Simulation summary

We ran BEEF-vdW on tetragonal Rh2ZnAl (space group P4/mmm) and found that its cell volume per atom is 14 A^3/atom.
We ran TM on orthorhombic Mg2PtPd (space group Cmmm) and found that its formation enthalpy is -0.7 eV/atom.
We ran MACE-MPA-0 (machine-learned potential) on Na3VS3Se (space group R3m) (on the lattice of Ag3VS3Se) and found that its lowest optical phonon frequency at Γ (imaginary shown as negative) is -81.40 cm-1.
We ran DFT-HSE06 on cubic MoGe (space group Pm-3m) (remark: doubtful) and found that its average Fermi velocity is 5.116 10⁵ m/s.
We ran DFT-r2SCAN on rhombohedral GeSi11C2 (space group R3m) (-0.8% [0001] uniaxial strain) and found that its density of states within about 0.4 eV of the Fermi energy is 0.072 states/eV per atom, its E(ε) − E(0) is 0.837 meV per atom and its stress along the uniaxial loading direction (positive for tension) is -1.954 GPa.
When hexagonal TaAu2 (space group P6/mmm) is calculated with BEEF-vdW, the cell volume per atom is 18 A^3/atom.
When tetragonal CsMg4PAs2 (space group P4/mmm) is calculated with PET-MAD-S 1.6+D3(BJ) (machine-learned potential), the cell volume per atom is 26 A^3/atom.
We ran DFT-PBEsol on monoclinic Li4AuI2Cl (space group P2/m) (remark: without LO-TO splitting) and found that its highest Γ-point phonon frequency is 364 cm-1.
When AgAlSe2 (I-42d) is measured, the band gap is 2.5 eV. When tetragonal silver aluminium diselenide (space group P42/m) is calculated with DFT-PBEsol, the calculated minimum direct band gap is 2.784 eV.
When rhombohedral Ge3Si (space group R3m) (ε_biax = +1% in the (0001) plane) is calculated with HSE12, the calculated band gap is 1.1 eV.
When CaGeF6 (space group Fm-3m) is calculated with vdW-DF2, the lowest optical phonon frequency at Γ (imaginary shown as negative) is -49.52 cm-1.
When trigonal VInSbF6 (space group P3) (ε_biax = +1% in the (0001) plane) is calculated with r2SCAN+rVV10, the net magnetization is 0.3 μB per atom.